Computed values

Q: What does r2SCAN, with HSE06's ε∞ give for GdGa3(BO3)4 (space group R32)?
A: The ε(0) is 16.

Task: estimate the r2SCANh result for ordered PbZr₀.₅Ti₀.₅O₃ (space group P4mm).
Answer: ε(0) 113
As measured, PbZr0.5Ti0.5O3 (tetragonal perovskite, mainly c-axis oriented, slight rhombohedral content, P4mm) has a static permittivity of 250 (film, along c, 300 K, LCR meter).